When TlGaTe2 (I4/mcm, No. 140) is calculated with HSE06 hybrid DFT, the computed E_g (direct) is 1.01 eV, the computed E_gap with SO coupling is 0.81 eV, the mass per unit volume is 6.92 g/cm3 and the energy relative to competing phases is -69 meV/atom. Measurements on it find a band gap of 0.84 eV (thermal gap from electrical transport).
When CaNb3O6 (Immm, No. 71) is calculated with HSE06 hybrid DFT, the computed E_g (direct) is 0.49 eV and the computed E_gap with SO coupling is 0.47 eV.
When WMo2O6 (P42/mnm) is calculated with HSE06 hybrid DFT, the computed E_g (direct) is 1.28 eV, the computed E_gap with SO coupling is 1.12 eV and the mass per unit volume is 7.56 g/cm3.
When ZnAlPSe (Pmn2_1, No. 31) is calculated with HSE06 hybrid DFT, the computed E_g (direct) is 2.84 eV.
When NaLuGeO4 (Pnma) is calculated with r2SCAN0, the computed E_g (direct) is 6.74 eV, the mass per unit volume is 6.03 g/cm3 and the energy relative to competing phases is -39 meV/atom.
When Li3Zn2SbO6 (C2/m, No. 12) is calculated with HSE06 hybrid DFT, the computed E_g (direct) is 4.78 eV, the mass per unit volume is 5.31 g/cm3 and the energy relative to competing phases is 22 meV/atom.
When wurtz-kesterite Li2ZnSnSe4 is calculated with HSE06 hybrid DFT, the computed E_g (direct) is 2.60 eV. Experimentally, it has a band gap of 2.0 eV (monoclinic).
When ordered Hg0.5Cd0.5Te (R3m, No. 160) is calculated with HSEsol, the computed E_g (direct) is 0.54 eV, the computed E_gap with SO coupling is 0.24 eV, the mass per unit volume is 6.95 g/cm3 and the energy relative to competing phases is 3 meV/atom.
When AlSiO3 (P-31m, No. 162) is calculated with HSE06 hybrid DFT, the computed E_g (direct) is 7.19 eV, the mass per unit volume is 3.19 g/cm3 and the energy relative to competing phases is 84 meV/atom.
When V3SCl7 (P3m1, No. 156) is calculated with HSE06 hybrid DFT, the computed E_g (direct) is 2.26 eV.
We ran HSE06 hybrid DFT on In5SnSb3Te (C222_1, No. 20) and found that its computed E_g (direct) is 0.36 eV.
We ran HSE06 hybrid DFT on ordered Cd0.5Zn0.5SiAs2 (I-4, No. 82) and found that its computed E_g (direct) is 1.76 eV.
We ran HSE06 hybrid DFT on KBaSb (P-62m, No. 189) and found that its computed E_g (direct) is 1.21 eV.
We ran r2SCAN meta-GGA on Hg3BeS4 (I-42m, No. 121) and found that its computed E_g (direct) is 0.79 eV.
We ran HSE06 hybrid DFT on ordered Mg0.5Cd0.5SiAs2 (I-4, No. 82) and found that its computed E_g (direct) is 1.87 eV.
We ran HSE06 hybrid DFT on ZrGeTe3 (Pnma, No. 62) and found that its computed E_g (direct) is 0.41 eV.
When LaBO3 (Pnma) is calculated with HSE06 hybrid DFT, the computed E_g (direct) is 6.72 eV and the computed E_gap with SO coupling is 6.68 eV.
When LiBeP (P4/nmm) is calculated with r2SCAN+rVV10, the computed E_g (direct) is 1.97 eV.
When Al2BiSb (I-42d, No. 122) is calculated with HSE06 hybrid DFT, the computed E_g (direct) is 1.27 eV.
When CsTa(PO4)2 (C2/m, No. 12) is calculated with r2SCAN meta-GGA, the computed E_g (direct) is 4.07 eV.
We ran HSE06 hybrid DFT on ordered Ga0.2Al0.8Sb (R3m, No. 160) and found that its computed E_g (direct) is 1.36 eV. Experiment gives Ga0.2Al0.8Sb (alloy, F-43m) a band gap of 1.49 eV (300 K, cast ingot, p-type 8.6e17 to 2.8e18 cm-3, optical).
We ran r2SCAN+U on Fe2P2O7 (P-1, No. 2) and found that its computed E_g (direct) is 3.54 eV.
We ran HSE06 hybrid DFT on Bi2Sn3Te6 (R-3m, No. 166) and found that its computed E_g (direct) is 0.56 eV and its computed E_gap with SO coupling is 0.00 eV.
When KZrSnF7 (Pnma, No. 62) is calculated with PBE0, the computed E_g (direct) is 6.71 eV, the computed E_gap with SO coupling is 6.45 eV, the mass per unit volume is 3.65 g/cm3 and the energy relative to competing phases is 25 meV/atom.
We ran HSE06 hybrid DFT on CaCd2S3 (Imm2, No. 44) and found that its computed E_g (direct) is 2.95 eV.
When Sm2(CN2)3 (C2/m, No. 12) is calculated with HSE06 hybrid DFT (remark: 4f levels left out), the computed E_g (direct) is 3.70 eV.
We ran HSE06 hybrid DFT on BiAl(BO3)2 (C2, No. 5) and found that its computed E_g (direct) is 6.03 eV and its computed E_gap with SO coupling is 5.18 eV.
When ordered CuGaSe1.5S0.5 (C2, No. 5) is calculated with HSE06 hybrid DFT, the computed E_g (direct) is 1.60 eV. Experiment gives CuGaSe1.5S0.5 (alloy, I-42d) an optical gap of 1.67 eV (absorption).
When ordered Mg0.5Cd0.25Zn0.25S (Pmn2_1, No. 31) is calculated with HSE06 hybrid DFT, the computed E_g (direct) is 3.53 eV, the computed E_gap with SO coupling is 3.50 eV, the mass per unit volume is 3.25 g/cm3 and the energy relative to competing phases is 11 meV/atom.
When PbIn2O5 (Pnma, No. 62) is calculated with HSE06 hybrid DFT, the computed E_g (direct) is 1.42 eV and the computed E_gap with SO coupling is 1.43 eV.
We ran r2SCAN+rVV10 on ScIn3S6 (R3) and found that its computed E_g (direct) is 2.03 eV.
When AgGaSeS (I2_12_12_1, No. 24) is calculated with HSE06 hybrid DFT, the computed E_g (direct) is 1.83 eV, the mass per unit volume is 5.13 g/cm3 and the energy relative to competing phases is 5 meV/atom. Measurements on AgGaSeS (alloy, I-42d) find a band gap of 2.33 eV (nanostructure, UV-vis absorption edge extrapolation).